Computed values

Compound  Space group  experimental value  Functional  Atomic volume [Å^3/atom]
NiAs-type magnesium telluride  P6_3/mmc  MgTe (P63mc): volume = 32.42 Å³/atom (diffraction)  WC  26
TaMoSi  Pnma  -  vdW-DF2  16
Sr2Ni3  Cmce  -  SevenNet-l3i5 (machine-learned potential)  21
anatase (titanium(IV) oxide)  -  volume = 11.37 Å³/atom (298 K, diffraction)  LDA  11
Fe3PtB4  Imm2  -  PBEsol  8
MgZr3Co3Ru  Cm  -  PBEsol  15
InBi3Te4  I4/mmm  -  r2SCAN+D4  33
Sc2IrNiPt2  C2/m  -  PET-OMat-S (machine-learned potential)  16
Ni2SnO4  Fd-3m  -  MACE-MPA-0 (machine-learned potential)  11
Ba2CaB2Se3S3  P1  -  PET-OMAD-S (machine-learned potential)  25
Ti2Co3NiGe4  C222  -  HSE06  14
Li4CaSc3  Cmmm  -  PET-OMAD-S (machine-learned potential)  22
MnAu2Zn  Fm-3m  -  MACE-MPA-0 (machine-learned potential)  16
Ni5Al3  Cmmm  -  PBEsol  11
O3-type sodium cobalt oxide  -  -  r²SCAN  9
KBa2BiO5  Immm  -  PBEsol  19
Co2NiAgAl4  Cmmm  -  r²SCAN  13
NbTeS  Cm  -  rVV10  23
Hg2ZnO3  Cmc2_1  -  r2SCAN+D3(BJ)  15
NiAuIn4  P4/mmm  -  r²SCAN  21
Ag2Ga2SSe3  C2  -  PBEsol  23
YTaAl  P4/nmm  -  PBEsol  22
Pt2NiCu3  C2/m  -  PET-OMat-S (machine-learned potential)  13
Sc4TaP5  Immm  -  PBEsol  17